Within HSE06, rhombohedral W<sub>2</sub>CoIr<sub>3</sub> [R-3m, No. 166] (at the lattice parameters of Nb<sub>2</sub>CoIr<sub>3</sub>) is found to have a total magnetic moment per atom of 0.3 Bohr magnetons per atom. Within HSE06, ScIn2AlN4 [R3m] is found to have a calculated lowest direct bandgap of 2.852 eV. Within PBEsol+D3(BJ), tetragonal Cs<sub>2</sub>BaCl<sub>4</sub> [I4/mmm, No. 139] (remark: doubtful) is found to have a harmonic mean of the directional hole effective masses of 2.429 mₑ. Within HSE06, InGaS2 [P21/m] (+2.4% biaxial strain in the (010) plane) (remark: without LO-TO splitting) is found to have a maximum zone-center phonon frequency (no LO-TO splitting) of 424 1/cm. BaIrNiAu [R3m] was studied in PBEsol, where its elastic constant C<sub>13</sub> equals 27.36 GPa, its elastic constant C<sub>33</sub> equals 120.2 GPa, its elastic constant C<sub>44</sub> equals 6.69 GPa, its intraband plasma frequency ω<sub>p</sub> (isotropic average) equals 3.158 eV, its basal-plane Drude plasma energy ħω_p equals 3.690 eV and its c-axis unscreened plasma energy equals 1.641 eV. Within HISS, orthorhombic Li<sub>3</sub>VSe<sub>2</sub>Te<sub>2</sub> [Cmm2, No. 35] is found to have a shear sound speed (polycrystalline) of 1.212 km/s and a θ<sub>D</sub> from the mean sound velocity of 125.9 K. orthorhombic Ga<sub>2</sub>Al<sub>2</sub>N<sub>3</sub>P [Cmm2, No. 35] was studied in HSE06, where its calculated VBM–CBM gap equals 0.8 eV. beta-AuSe [C2/m] was studied in r2SCAN+D3(BJ), where its lowest Γ-point phonon frequency excluding acoustic modes (imaginary reported as negative) equals 53.49 1/cm. Within PBEsol, Cs2Li4AsSb [Pmm2] is found to have a θ<sub>D</sub> from the mean sound velocity of 187.3 K. Within HSE06, orthorhombic NbNiCu<sub>2</sub> [Pmmn, No. 59] is found to have a density of states N(E) averaged over approximately E<sub>F</sub> ± 0.2 eV of 0.421 states/eV per atom. Within r2SCAN+SOC, orthorhombic Ba<sub>2</sub>AlAu [Amm2, No. 38] is found to have a heat of formation of -0.5 eV/atom. tetragonal In<sub>2</sub>BPSb<sub>2</sub> [I-4m2, No. 119] was studied in r2SCAN, where its density of states N(E) averaged over approximately E<sub>F</sub> ± 0.2 eV equals 0.046 states/eV per atom. Measurements on Al0.5In0.5Sb (alloy, F-43m) at ambient pressure find a hole mobility of 80 cm²/(V s) (298 K). Within PBEsol on HSE06 bands with spin–orbit coupling, InAlSb2 [P-4m2] (at 1 GPa) is found to have a direction-averaged μ<sub>e</sub> at 300 K of 3220 cm² V⁻¹ s⁻¹, a 300 K electron mobility parallel to the basal plane of 3208 cm² V⁻¹ s⁻¹, an electron mobility along the c axis at 300 K of 3245 cm² V⁻¹ s⁻¹, a μ<sub>p</sub> at 300 K (isotropic average) of 676.7 cm² V⁻¹ s⁻¹, a mobility of holes parallel to the basal plane at T = 300 K of 741.7 cm² V⁻¹ s⁻¹ and a hole mobility μ<sub>h</sub> along [001] at 300 K of 546.7 cm² V⁻¹ s⁻¹. Within PBEsol, monoclinic Zr<sub>2</sub>TaC<sub>2</sub> [C2/c, No. 15] is found to have a density of states N(E) averaged over approximately E<sub>F</sub> ± 0.2 eV of 0.397 states/eV per atom, an isotropic shear modulus μ (Hill approximation) of 129.7 GPa, a Young's modulus E in the Hill approximation of 317.6 GPa, an isotropic Poisson ratio (VRH) of 0.225, a v<sub>L</sub> (polycrystal) of 6.403 km/s and a shear sound speed (polycrystalline) of 3.815 km/s. MgInZr8Cu2 [I4/mmm] was studied in r2SCAN, where its heat of formation equals -0.2 eV/atom. Within r2SCAN+SOC, tetragonal TiZrBi [I4/mmm, No. 139] is found to have a density of states N(E) averaged over approximately E<sub>F</sub> ± 0.2 eV of 1.054 states/eV per atom. Within r2SCAN, rhombohedral In<sub>2</sub>Ga<sub>3</sub>As<sub>2</sub>Sb<sub>3</sub> [R3m, No. 160] (remark: without LO-TO splitting) is found to have a maximum zone-center phonon frequency (no LO-TO splitting) of 250 1/cm. Within PBEsol, tetragonal LaIr<sub>2</sub>B<sub>2</sub>N [I4/mmm, No. 139] (remark: without LO-TO splitting) is found to have a maximum zone-center phonon frequency (no LO-TO splitting) of 1117 1/cm. Within r2SCAN+rVV10, trigonal HfPtTi<sub>2</sub>S<sub>8</sub> [P3m1, No. 156] is found to have a density of 5.002 g/cm^3, a mean nearest-neighbour (NN) spacing of 2.445 Å, a lattice parameter a of 3.506 Å, a cell length c of 22.64 Å and a mean Pt-site bond distance (CN = 6) of 2.380 Å. Within r2SCAN+D3(BJ), trigonal ZrPtS<sub>3</sub>Te [P3m1, No. 156] (-1% equibiaxial strain in (0001)) (remark: without LO-TO splitting) is found to have a maximum zone-center phonon frequency (no LO-TO splitting) of 338 1/cm. Within r2SCANh, Ca6Se3O2 [C2/m] (+1% biaxial strain in the (001) plane, other dimensions held) is found to have a calculated VBM–CBM gap of 0.8 eV. Within r2SCAN, Zr3Ti5N4 [Imm2] is found to have a heat of formation of -1.4 eV/atom. rhombohedral In<sub>5</sub>As<sub>3</sub>Sb<sub>2</sub> [R3m, No. 160] was studied in PBEsol, where its heat of formation equals -0.1 eV/atom. Within MACE-MPA-0 (machine-learned potential), trigonal MoSi<sub>5</sub>C<sub>6</sub> [P3m1, No. 156] is found to have a volume per atom of 11 A^3/atom. monoclinic Pb<sub>2</sub>MgSnSe<sub>4</sub> [P2/m, No. 10] was studied in HISS, where its volume per atom equals 27 A^3/atom. Within BEEF-vdW, trigonal CsLiGeF<sub>6</sub> [P312, No. 149] (+1.5% equibiaxial strain in (0001)) is found to have a volume per atom of 18 A^3/atom. trigonal MgCdSTe [P3m1, No. 156] (+0.5% axial strain in the [0001] direction) was studied in HSE06 (remark: without LO-TO splitting), where its maximum zone-center phonon frequency (no LO-TO splitting) equals 342 1/cm. Experiment gives unstrained InN (P63mc) a volume of 15.39 Å³/atom (diffraction). Within vdW-DF2, wurtzite indium mononitride [P6<sub>3</sub>mc, No. 186] (-0.8% axial strain in the [11-20] direction) is found to have a volume per atom of 17 A^3/atom. tetragonal WOI<sub>4</sub> [I4/m, No. 87] was studied in vdW-DF-cx, where its lowest Γ-point phonon frequency excluding acoustic modes (imaginary reported as negative) equals 59.82 1/cm. orthorhombic SnGeO<sub>4</sub> [Cmmm, No. 65] was studied in AM05, where its calculated VBM–CBM gap equals 0.3 eV. tetragonal silver aluminium diselenide [P4<sub>2</sub>/m, No. 84] was studied in PET-OMAD-S (machine-learned potential), where its lowest Γ-point phonon frequency excluding acoustic modes (imaginary reported as negative) equals 30.71 1/cm. Ca2ZnO3 [P21/m] was studied in PBEsol (remark: doubtful), where its harmonic mean of the directional hole effective masses equals 1.024 mₑ.